First-principles data

PBEsol gives AlInPSb (space group Pmm2) (remark: without LO-TO splitting) a highest-frequency Γ mode without LO–TO splitting of 367 cm-1.

PBE predicts that ZnCsBr₃ (space group P6₃/mmc) has a conduction-band effective mass of 0.31 m_e.

MACE-MPA-0 (machine-learned potential) gives GaIn₃Cu₄O₈ (space group P2/m) a volume of 14 A^3/atom.

LDA predicts that Be₂MgAs₂ (space group P3̄m1) has a volume of 15 A^3/atom.

r2SCAN gives ordered Cd₀.₅Zn₀.₅Te (space group Pmn2₁) ((001)-plane biaxial strain: +1%) a lattice constant a of 4.500 Å, a lattice parameter b of 7.875 Å, a c-axis length of 7.271 Å, a ρ of 5.582 g cm⁻³, a mean nearest-neighbour (NN) spacing of 2.705 Å and a shortest Zn–neighbor distance in the first coordination shell of 2.659 Å.

PET-OMat-S (machine-learned potential) predicts that PdAuBi8 (space group C222) has a lowest zone-center optical phonon frequency (negative if imaginary) of 23.00 cm-1.

PBE+D3(BJ) gives AlB₃N₄ (space group Imm2) (at 2 GPa) a lattice constant a of 2.632 Å, a lattice parameter b of 12.11 Å, a c-axis length of 4.702 Å, a ρ of 2.559 g cm⁻³, a mean nearest-neighbour (NN) spacing of 1.497 Å and a shortest B–neighbor distance in the first coordination shell of 1.364 Å.

MS2 predicts that BiSbSeTe₂ (space group Cm) ((001)-plane biaxial strain: +2%) has a calculated E_gap of 0.3 eV.

PBEsol predicts that SnAgCe (space group P6₃mc) (remark: doubtful) has a near-Fermi-level density of states (DOS, window half-width ≈ 0.2 eV) of 2.153 states/eV per atom and a degree of spin polarisation around EF of 92.47 %.

PW91+U predicts that SnCoAg₂O₄ (space group C2/m) (magnetic moments reversed on every other (010) plane) has a largest local magnetic moment (spin contribution) of 2.725 μB.

r²SCAN+D3(BJ) predicts that Mo₃NbS₈ (space group Pmm2) (+1.5% uniaxial deformation along [001]) has a near-Fermi-level density of states (DOS, window half-width ≈ 0.4 eV) of 0.220 states/eV per atom, a strain energy per atom of 2.479 meV per atom and an applied uniaxial stress (σ > 0 for tension) of 3.041 GPa.

PET-OMat-S (machine-learned potential) gives InNi3 (space group Pmmm) an enthalpy of formation of 0.0 eV/atom. When InNi3 (P63/mmc) is measured, the formation enthalpy is -46.93 kJ/mol, or -0.1216 eV/atom (298.15 K, experimental value quoted from Schmid).

PBE predicts that CuAgZr₂Si₄ (space group P4̄m2) has a calculated E_gap of 0.0 eV.

SevenNet-0 (machine-learned potential) predicts that hexagonal V₂N has an enthalpy of formation of -1.0 eV/atom. In experiments on it, the formation enthalpy is -264.5 kJ/mol (298 K).

r2SCAN predicts that NbSnSr₂O₆ (space group P4/mmm) (at 9 GPa) (remark: doubtful) has a c-axis length of 8.028 Å.

r²SCAN+rVV10 predicts that TaAl₂PO₈ (space group P2) has a directionally averaged hole effective mass (harmonic mean) of 1.759 m_e.

PBE predicts that P₂TaNbO₈ (space group Pm) has a volume of 14 A^3/atom.

RPBE predicts that face-centered cubic Ta has a calculated E_gap of 0.0 eV. In experiments on Ta (phase not stated), the band gap is 0 eV (a metal, no gap).

r²SCAN+D4 predicts that AgCu2Ga (space group P4/mmm) (+2% biaxial strain in the (001) plane) has a near-Fermi-level density of states (DOS, window half-width ≈ 0.2 eV) of 0.259 states/eV per atom and an average band velocity magnitude at EF of 11.03 10⁵ m/s.

PBE+D3 gives Al₂Ga₃P₂Sb₃ (space group R3m) (remark: doubtful: the gap is so narrow that the bands may be crossed or inverted) a calculated min. direct gap of 0.057 eV.

PET-OMat-S (machine-learned potential) predicts that SnZrCo₂H₆ (space group Amm2) ((001)-plane biaxial strain: +1.6%) has a volume of 9 A^3/atom.

MACE-MPA-0 (machine-learned potential) gives HfGeO₄ (space group Cmmm) a lowest zone-center optical phonon frequency (negative if imaginary) of 134.4 cm-1.

PBEsol gives niccolite (NiAs) (remark: doubtful: it includes the strain energy of another functional's geometry) an enthalpy of formation of -0.3 eV/atom. When it is measured, the formation enthalpy is -72 kJ/mol (hexagonal, 298 K).

rVV10 predicts that FePS3 (space group C2/m) has a ρ of 3.095 g cm⁻³, a mean nearest-neighbour (NN) spacing of 2.151 Å, a lattice constant a of 5.951 Å, a lattice parameter b of 10.34 Å, a c-axis length of 6.686 Å and a ∠(a, c) of the conventional cell of 107.4 °. In the lab, FePS3 (C2/m) shows a density of 3.1 g/cm³ (X-ray density, X-ray diffraction) and a = 5.947, b = 10.3, c = 6.722 Å (monoclinic C2/m layered, diffraction, on the paper's own axes).

PW91 gives wurtzite GaN (at the lattice parameters of AlN) a C44 of 80.96 GPa, a Poisson's ratio (Voigt–Reuss–Hill average) of 0.369, a polycrystalline longitudinal elastic wave velocity vl of 8.266 km s⁻¹, a polycrystalline shear wave velocity of 3.771 km s⁻¹ and a Debye temperature from elastic wave velocities of 574.7 K. In experiments on unstrained GaN (P63mc), the Poisson's ratio is 0.255 (isotropic average of measured elastic constants), the transverse speed of sound is 4.44 km/s (from the single-crystal elastic constants) and the Debye temperature is 600 K (298 K). In experiments on unstrained GaN (wurtzite, P63mc), the C44 is 100.1 GPa (0 K, through-thickness acoustic resonance) and the longitudinal speed of sound is 8 km/s.

PET-OMAD-S (machine-learned potential) predicts that Nb5V2C3N4 (space group Imm2) (+1.2% biaxial strain in the (001) plane) has a volume of 10 A^3/atom.

SevenNet-0 (machine-learned potential) predicts that IrSb₃ (space group Im3̄) (-1.6% uniaxial deformation along [111]) (remark: without LO-TO splitting) has a highest-frequency Γ mode without LO–TO splitting of 178 cm-1.

PBE gives Mn₃CdTe₄ (space group P3̄m1) (remark: not the ground state) a volume of 25 A^3/atom.

PBEsol predicts that Cs2AuO4 (space group I4/mmm) has a ρ of 6.950 g cm⁻³, a mean nearest-neighbour (NN) spacing of 2.265 Å, a lattice constant a of 4.160 Å, a c-axis length of 14.54 Å and an avg. 1NN shell distance (O site) of 2.030 Å.

HSE06@PBE gives Sr₄AsNbO₈ (space group C2/m) a calculated min. direct gap of 2.059 eV.

PBE+D3(BJ) gives GaAl2PAs2 (space group I-4m2) a volume of 22 A^3/atom.

SevenNet-l3i5 (machine-learned potential) gives CuKCl₂ (space group P4/mmm) (remark: without LO-TO splitting) a highest-frequency Γ mode without LO–TO splitting of 262 cm-1.